Calculated properties

Li2MgSn2Se4 (space group R3m) by r2SCAN+rVV10 → cell volume per atom 22.5 Å^3/atom
Li$_{2}$BeO$_{2}$ (space group P2$_{1}$/c) by r2SCAN meta-GGA → cell volume per atom 7.7 Å^3/atom
TiTaAuB (space group Cmcm) by DFT (PBEsol) → cell volume per atom 13.7 Å^3/atom
AuWSbO6 (space group C222_1) by r2SCAN+U → cell volume per atom 13.4 Å^3/atom
Sc$_{2}$GeTe (space group P4/nmm) by r2SCAN meta-GGA → cell volume per atom 23.6 Å^3/atom
K$_{2}$LaSb$_{3}$O$_{10}$ (space group P23) by r2SCAN meta-GGA → cell volume per atom 14.0 Å^3/atom
Hf$_{3}$N$_{4}$ (space group Pnma) by r2SCAN meta-GGA → cell volume per atom 11.9 Å^3/atom; vs measured: Hf3N4 (I-43d): volume 10.75 Å³/atom (diffraction)
MgSi$_{2}$O$_{5}$ (space group C2/c) by r2SCAN meta-GGA → cell volume per atom 11.2 Å^3/atom
double perovskite La$_{2}$MgSnO$_{6}$ by r2SCAN+rVV10 → cell volume per atom 12.8 Å^3/atom
AlP (space group P6cc) by r2SCAN meta-GGA → cell volume per atom 25.3 Å^3/atom
tetragonal YSi$_{2}$ by r2SCAN meta-GGA → cell volume per atom 19.2 Å^3/atom; vs measured: YSi2 (P6/mmm): volume 17.53 Å³/atom (diffraction)
RbTh$_{2}$(AsO$_{4}$)$_{3}$ (space group C2/c) by r2SCAN meta-GGA → cell volume per atom 14.8 Å^3/atom